MS-B86bl run on Pt₂Se₃Te [#11] finished: density of states within about 0.4 eV of the Fermi energy = 0.307 states/eV per atom
HSE12 run on PSe₃Sn [#7], Te-for-Se substitution (Te_Se) (site 6 of 6), 8.33% Te-doped (remark: doubtful: the cells may differ in a second way, such as a distortion that only some of them made, so their differences needn't come from the stated change) finished: theoretical largest gap near EF = 1.852 eV, theoretical E_LUMO − E_HOMO = 1.852 eV [experiment: undoped PSe3Sn (Pc): band gap = 2.0 eV (77 K)]
r2SCAN+SOC run on CTe₂Y₄ (001) surface [#12], 21.8 Å slab finished: density of states within about 0.2 eV of the Fermi energy = 0.550 states/eV per atom
DFT-PBEsol run on LiCd2GaSeS3 [Cm] finished: mean separation ⟨d⟩ between sulfur and its 4 closest neighbors = 2.448 Å, mean separation ⟨d⟩ between selenium and its 4 closest neighbors = 2.547 Å
GW (G0W0@HSE06) run on Ca4Mg4Si3Ge [I4mm] (remark: doubtful) finished: theoretical bandgap = 0.63 eV
DFT-HSE06 run on LaO2 [C2/m], (010) surface, 6.1 Å film finished: average nearest-neighbour interatomic distance = 2.021 Å, slab thickness d between the centres of the outermost atoms = 3.979 Å, shortest interatomic contact = 1.457 Å
DFT-HSE06 run on RaMnTeO6 [P312], neutral O vacancy, 27-atom cell, from the pure elements (remark: doubtful: it includes the strain energy of another functional's geometry) finished: E_form = 3.12 eV
DFT-PBEsol run on ytterbium chromium silicide YbCr₂Si₂ [#139], (100) surface plane, 5.6 Å slab (remark: doubtful) finished: net magnetic moment μ = 0.46 Bohr magnetons per atom
DFT-PBEsol run on S₂Sn₃Te₂ [#2], Se-for-Te substitution (Se_Te), 1 out of 10 finished: density of states within about 0.4 eV of the Fermi energy = 0.362 states/eV per atom
optB88-vdW run on iron palladium antimonide FePdSb₄ [#14] finished: theoretical bandgap = 0.00 eV
HISS run on cesium gadolinium manganese selenide CsGdMnSe₃ [#63] (remark: not the ground state) finished: theoretical largest gap near EF = 2.579 eV, theoretical E_LUMO − E_HOMO = 2.579 eV, maximum site-projected spin moment = 7.057 μB
DFT-HSE06 run on lanthanum platinum silicide La₃Pt₂Si₄ [#12] (remark: doubtful: it includes the strain energy of another functional's geometry) finished: enthalpy of formation = -1.16 eV/atom
DFT-PBEsol run on AlB2PAs2 [Imm2], (100) surface, 8.8 Å film finished: conduction band minimum below the vacuum level = 4.83 eV
DFT-HSE06 run on KMg4Sb3 [P4/mmm], neutral K vacancy, 32-atom cell, from the pure elements (remark: doubtful: it includes the strain energy of another functional's geometry) finished: E_form = 2.73 eV
DFT-r2SCAN run on strontium arsenide SrAs [#187], neutral Sr vacancy (V_Sr) (site 1 of 2), 32-atom cell, As-rich growth conditions finished: E_form = 1.85 eV
BEEF-vdW run on VPt [P4/mmm], (110) surface, 17.0 Å film finished: surface energy = 2.56 J/m^2
r2SCAN+SOC run on intermetallic ZrTa₅Mo₆ [#12], neutral Ta on the Mo site (Ta_Mo) (14-fold site), calculated in a cell of 24 atoms finished: density of states within about 0.4 eV of the Fermi energy = 0.903 states/eV per atom
HSEsol run on intermetallic Mg₂Rh [#139] finished: density of states within about 0.4 eV of the Fermi energy = 0.250 states/eV per atom
r2SCAN+rVV10 run on zirconium tin platinum selenide ZrSn₂PtSe₈ [#5], two-dimensional crystal, 1-layer slab finished: theoretical bandgap = 1.00 eV
r2SCAN+SOC run on MoSi2-type AlAu₂ (100) surface [#139], 10.0 Å slab finished: surface energy = 1.32 J/m^2
DFT-HSE06 run on BaBiFS₂ (101) surface [#129], 11.8 Å slab finished: IP = 4.57 eV
DFT-PBEsol run on intermetallic CoNi₃Al₃ [#44] finished: density of states within about 0.2 eV of the Fermi energy = 0.848 states/eV per atom, spin polarization P close to the Fermi level = -38.20 %, maximum site-projected spin moment = 0.799 μB
EAM (force field) run on intermetallic Pt₆Ag₃AuCu₄ [#1] finished: cell volume per atom = 14.2 Å3/atom
MS-B86bl run on intermetallic Fe₅CoNi₄ [#123], Zn-for-Fe substitution (Zn_Fe) (site 2 of 3), 20% Zn-doped finished: density of states within about 0.4 eV of the Fermi energy = 0.620 states/eV per atom, spin polarization P close to the Fermi level = -43.02 %, total spin magnetic moment of the cell = 14.66 μB, maximum site-projected spin moment = 2.758 μB
r2SCAN+SOC run on barium copper manganese selenide BaCuMnSe₃ [#63] finished: density of states within about 0.4 eV of the Fermi energy = 0.478 states/eV per atom, maximum site-projected spin moment = 4.171 μB, maximum absolute site-resolved orbital moment m_orb = 0.011 μB
DFT-r2SCAN run on yttrium indium nitride Y₉In₃N₂ [#164], P-for-N substitution (P_N), 1 out of 4 finished: density of states within about 0.4 eV of the Fermi energy = 0.704 states/eV per atom
DFT-HSE06 run on Ta4W5 [I4/mmm] finished: density of states within about 0.2 eV of the Fermi energy = 0.544 states/eV per atom
TM run on Hf₃S₉TeZr₂ [#8], two-dimensional crystal, 1-layer slab (remark: doubtful: it includes the strain energy of another functional's geometry) finished: enthalpy of formation = -1.55 eV/atom
DFT-HSE06 run on strontium lead selenide SrPbSe₂ [#166], (11-20) surface plane, 4.4 Å slab finished: conduction band minimum below the vacuum level = 2.06 eV
DFT-HSE06 run on RbCl2 [I4/mmm], (100) surface, 4.5 Å film finished: average nearest-neighbour interatomic distance = 2.699 Å, slab thickness d between the centres of the outermost atoms = 2.458 Å, shortest interatomic contact = 2.046 Å
r2SCAN-L run on RbPO3 [P21/c], K replacing Rb, site fraction 1/8 (remark: doubtful: it includes the strain energy of another functional's geometry) finished: substitution energy = 0.04 eV
HSEsol+SOC run on yttrium gallium oxide Y₃GaO [#63] finished: density of states within about 0.4 eV of the Fermi energy = 0.546 states/eV per atom